1. Li3InGa (space group R3m), (11-20) surface, 6.9 Å film: DFT (PBE) avg. NN distance rNN 2.754 Å, film thickness (nucleus to nucleus) 5.117 Å, shortest interatomic contact 2.664 Å
2. γ-MoC (space group P-6m2), (11-20) surface, 7.3 Å film: DFT (PBEsol) electron work function 4.32 eV; vs experiment: MoC (phase not stated): work function = 3.8 eV
3. GeN2Zn (010) (space group P21/c, #14), film thickness 15.9 Å: DFT-LDA ionization energy 6.18 eV
4. MgIn5 intermetallic (space group P-62m, #189), neutral point defect B_i, supercell of 36 atoms, under indium-rich conditions: DFT (r2SCAN) (remark: doubtful: it includes the strain energy of another functional's geometry) ΔEf 1.60 eV
5. Fe5CoNi4 (space group P2/m): MEAM (force field) lowest zone-center optical phonon frequency (negative if imaginary) -43.10 cm^-1
6. indium gallium nitride (InGaN2) (space group P3m1, #156), (11-20) surface plane, film thickness 5.0 Å: HSE06@PBE calculated direct band gap 1.616 eV; vs experiment: In0.5Ga0.5N (alloy, wurtzite, P63mc): band gap = 1.75 eV (film, 295 K, optical absorption)
7. scandium gallium oxide (ScGaO3) (space group C2/m, #12), (100) surface plane, film thickness 12.7 Å: DFT (PBE) surface energy γ 0.51 J m-2
8. Ta4CoNi intermetallic (space group I422, #97): revPBE (remark: doubtful: it includes the strain energy of another functional's geometry) E_mix (ref. Ta2Co and Ta2Ni, both I4/mcm) -4.035 meV atom⁻¹
9. NaAgBi2O6 (space group R3): DFT (PBEsol) density ρ 7.419 g/cm³, avg. NN distance rNN 2.167 Å, a-axis lattice constant 5.656 Å, c lattice constant 15.63 Å, mean nearest-neighbour (NN) distance of silver for a coordination number of 6 2.389 Å, mean nearest-neighbour (NN) distance of sodium for a coordination number of 6 2.455 Å
10. cobalt oxide (Co5O8) (space group F-43m, #216), point defect Cu_Co (4-fold site), 1 of 10 replaced: DFT (r2SCAN) (remark: doubtful: it includes the strain energy of another functional's geometry) ΔE_sub 1.22 eV
11. GeO8Si2Sn (space group C2, #5): DFT (PBEsol) ΔHf -2.16 eV atom⁻¹
12. GeS2Sb2Te2 (space group R3m, #160), nanosheet, 1-layer: PET-OMat-S (machine-learned potential) (remark: doubtful: it includes the strain energy of another functional's geometry) ΔHf -0.09 eV atom⁻¹
13. Ti (001) (space group Fm-3m, #225), film thickness 10.3 Å: WC near-Fermi-level density of states (DOS, window half-width ≈ 0.2 eV) 1.982 states/eV per atom
14. Co2NiSi6 (space group I4/mmm), (100) surface, 7.5 Å film: r²SCAN+rVV10 (remark: doubtful: the cell's symmetry or starting geometry may have kept it from a lower structure) electron work function 5.16 eV
15. TaAsO5 (space group C2/c): DFT (r2SCAN) mean nearest-neighbour (NN) distance of arsenic for a coordination number of 4 1.686 Å
16. CdZn4Te5 (space group I-4m2), (100) surface, 8.9 Å film: DFT (PBE) avg. NN distance rNN 2.655 Å, film thickness (nucleus to nucleus) 7.266 Å, shortest interatomic contact 2.619 Å
17. In4S2SeTe (space group P3m1, #156), point defect Bi_Se, 1 of 4 replaced: PBE+D3 (remark: doubtful) net spin magnetic moment per cell 0.312 μB, maximum atom-resolved spin moment 0.034 μB
18. In (space group I4/mmm), (001) surface, 4.3 Å film: DFT (PBEsol) avg. NN distance rNN 3.193 Å, film thickness (nucleus to nucleus) 2.067 Å
19. Ba4S5Se3 (space group P1, #1), point defect Sb_S (site 4 of 5), 1 of 15 replaced: DFT-LDA ΔE_sub 1.85 eV
20. K2AlInTe4 (space group I-42m): PBE+D3(BJ) B0 22 GPa
21. C2GeSi (11-20) (space group R3m, #160), 7.9 Å thick hydrogen-passivated film: DFT (PBEsol) ionization energy 4.79 eV
22. SnGe3Si2N8 (space group Pm), In substituting for Ge (site 2 of 3), 1 in 6: hybrid DFT (HSE06) calculated largest gap near EF 2.582 eV, calculated highest occupied to lowest unoccupied eigenvalue gap 0.055 eV, net spin magnetic moment per cell 1 μB, maximum atom-resolved spin moment 0.417 μB
23. iron nickel boride (FeNiB2) (space group P21/m, #11), (010) surface plane, film thickness 7.5 Å: DFT (PBEsol) (remark: doubtful) ionization energy 5.36 eV
24. Ni2RuAl3 intermetallic (space group P-3m1, #164): DFT (PBE) V/N 12.6 Å^3/atom